First-principles data

Calculations on the (001) surface of HfVO4 [P21] (5.0 Å film) with DFT (PBEsol) yield an E_vac − EF of 2.97 eV.
Calculations on the (110) surface plane of NiFeS4 [No. 10] (film 5.4 angstroms in thickness) with DFT (LDA) (remark: doubtful) yield an E_vac − EF of 5.13 eV.
Calculations on the (100) surface plane of B3As2Sb [No. 44] (film 5.2 angstroms in thickness) with revPBE yield an E_vac − EF of 5.21 eV.
Calculations on a 2D sheet of FeI2 (biaxial strain ε∥ = +0.5%) with DFT (r2SCAN) (remark: not the ground state) yield an E_vac − EF of 5.11 eV.
Calculations on the (100) surface plane of PtIrSi2 [No. 31] (film 5.3 angstroms in thickness) with DFT (PBE) yield an E_vac − EF of 4.93 eV.
Calculations on the (100) surface plane of ordered Hf0.6Ti0.4N [No. 12] (film 9.1 angstroms in thickness) with DFT (PBE) yield an E_vac − EF of 4.10 eV.
Calculations on the (010) surface plane of NiRuGeSi [No. 31] (film 11.0 angstroms in thickness) with DFT (PBEsol) yield an E_vac − EF of 4.62 eV.
Calculations on the (10-10) surface plane of epsilon-TaN [No. 189] (film 7.5 angstroms in thickness) with DFT (PBEsol) yield an E_vac − EF of 4.38 eV. In the lab, TaN (phase not stated) shows a work function of 4.3 eV (film, approximate, gate metal).
Calculations on the (11-20) surface of PtAgCu3 [R3m] (6.8 Å film) with DFT (r2SCAN) yield an E_vac − EF of 4.43 eV.
Calculations on the (111) surface plane of L12 PtFe3 (film 8.5 angstroms in thickness) with DFT (PBE) yield an E_vac − EF of 4.61 eV.
Calculations on the (100) surface plane of rutile WO2 [No. 136] (film 10.0 angstroms in thickness) with AM05 yield an E_vac − EF of 5.80 eV. In experiments on WO2 (P21/c), the work function is 4.95 eV.
With DFT (PBEsol), we obtain for the (10-10) surface plane of Mg5Ge [No. 155] (film 7.8 angstroms in thickness) an E_vac − EF of 3.59 eV.
With DFT (PBEsol), we obtain for the (110) surface plane of α-MoB (film 4.4 angstroms in thickness) an E_vac − EF of 4.82 eV.
With DFT (PBE), we obtain for the (001) surface plane of Hf3C2N [No. 71] (film 19.4 angstroms in thickness) an E_vac − EF of 3.69 eV.
Calculations on the (10-10) surface plane of hcp Ru (film 14.0 angstroms in thickness) with DFT (PBEsol) yield an E_vac − EF of 4.92 eV. When it is measured, the work function is 4.6 eV (single crystal, (10-10) face, recommended from several methods).
With DFT (PBEsol), we obtain for the (001) surface plane of In [No. 139] (film 9.0 angstroms in thickness) an E_vac − EF of 4.04 eV. As measured, In (I4/mmm) has a work function of 4.12 eV.
With r²SCAN+rVV10+SOC, we obtain for the (010) surface of PtNiSi2 [Pmc21] (11.7 Å film) an E_vac − EF of 4.80 eV.
With DFT (PBE), we obtain for the (11-20) surface plane of FeCo [No. 166] (film 7.6 angstroms in thickness) an E_vac − EF of 4.08 eV.
Calculations on As_{Se} (next to 3 Hf) in a sheet of VHf3Se8 (As doping level: 4.17%) with optB88-vdW yield an E_vac − EF of 5.70 eV.
With DFT (PBE), we obtain for the (11-20) surface of MgNiO2 [R-3m] (6.0 Å film) an E_vac − EF of 3.77 eV.
With DFT (PBEsol), we obtain for the (10-10) surface plane of 2H-NbLiS2 [No. 194] (film 8.7 angstroms in thickness) an E_vac − EF of 4.44 eV.
Calculations on the (0001) surface plane of hexagonal TaSi2 (film 8.7 angstroms in thickness) with DFT (PBEsol) yield an E_vac − EF of 4.26 eV. When TaSi2 (P6222) is measured, the work function is 4.71 eV (298 K).
With DFT (PBEsol), we obtain for the (110) surface of half-Heusler MgPtSb [F-43m] (6.7 Å film) an E_vac − EF of 4.18 eV.
With DFT (LDA), we obtain for a 2D sheet of 4H(b)-TaSe2 (number of layers: 4) (remark: doubtful) an E_vac − EF of 5.69 eV.